Task: estimate the hybrid DFT (HSE06) result for Pb2BiNbO6 (C2/m).
Answer: volume 15.0 Å³/atom

Task: estimate the DFT (LDA) result for InAl3P4 (Amm2).
Answer: volume 21.1 Å³/atom

Task: estimate the rigid-ion Morse (force field) result for Ba2CaO5Si (P-42m).
Answer: volume 17.3 Å³/atom

Q: What does optPBE-vdW give for KTe (P6_3/mmc)?
A: The volume is 42.3 Å³/atom.
Experimentally, KTe (P63/mmc) has a volume of 42.70 Å³/atom (diffraction).

Task: estimate the r²SCAN+SOC result for Ir2Rh2Cu (Cm) (at 20 GPa).
Answer: volume 12.8 Å³/atom

Q: What does MS-B86bl give for Co3Si (P6_3/mmc) (+1.2% uniaxial strain along [0001])?
A: The volume is 10.2 Å³/atom.

Q: What does PET-OMat-S+D3(BJ) (machine-learned potential) give for N3P3Rb2 (Fmmm) (remark: doubtful: it relaxed to a cell whose proportions differ from the given one's by over 8%)?
A: The volume is 23.9 Å³/atom.

Task: estimate the DFT (r2SCAN) result for CuIn2PSe2 (I-4m2) (at 4 GPa).
Answer: volume 23.6 Å³/atom

Task: estimate the r²SCAN+rVV10 result for Cl2MoO2 (Cc).
Answer: volume 20.8 Å³/atom

Q: What does DFT-PBEsol give for Heusler InPd2Ti?
A: The volume is 16.1 Å³/atom.

Task: estimate the DFT-PBEsol result for Al3In2P4Sb (R3m).
Answer: volume 24.0 Å³/atom

Task: estimate the DFT (LDA) result for CsInS2 (R-3m).
Answer: volume 25.4 Å³/atom

Task: estimate the MS0 result for Br2CdCl2K2 (C2/m).
Answer: volume 31.1 Å³/atom

Q: What does DFT (LDA) give for B2La2N2NiPt (P-4m2)?
A: The volume is 13.1 Å³/atom.

Task: estimate the DFT (LDA) result for SrCuSi (P4/nmm).
Answer: volume 20.3 Å³/atom

Q: What does DFT (r2SCAN) give for Sr2AuO2Br (R-3m)?
A: The volume is 23.2 Å³/atom.